Compound & Space group & Theory & Remark & E_f [eV per atom] & experimental value \\
\hline
HgCs2Se2 & Pbam & r2SCAN+D3 & - & -1.05 & - \\
alpha-TeO2 & - & revPBE & - & -0.84 & formation enthalpy -77.3 kcal/mol, or -1.12 eV/atom (298 K) \\
monoclinic CuF2 & - & DFT-r2SCAN & - & -1.83 & formation enthalpy -539 kJ/mol, or -1.86 eV/atom (298 K) \\
rhombohedral CsGeBr3 & R3m & PBE0 & - & -1.21 & - \\
Ga3Sc5 & P6_3/mcm & vdW-DF-cx & - & -0.56 & formation enthalpy -475 kJ/mol (give or take 0.021, by high-temperature direct synthesis calorimetry) \\
GaHfPd2 & Fm-3m & revTPSS & - & -0.77 & - \\
Rh2Ho & Fd-3m & BLYP & - & -0.81 & - \\
LiH & Fm-3m & HSE06+D3 & - & -0.54 & formation enthalpy -0.4692 eV/atom (298.15 K) \\
beta-SnAg8Se6 & - & B3LYP & it relaxed far from the starting structure & -0.26 & formation enthalpy -320.4 kJ/mol, or -0.2214 eV/atom (298 K, EMF) \\
K3Ta2AsSe11 & Cc & MS2 & - & -0.77 & - \\
Cs2Ba3P4O14 & P2_12_12_1 & LAK & - & -2.87 & - \\
rutile FeF2 & P42/mnm & DFT-r2SCAN & - & -2.37 & formation enthalpy -168.7 kcal/mol (298 K) \\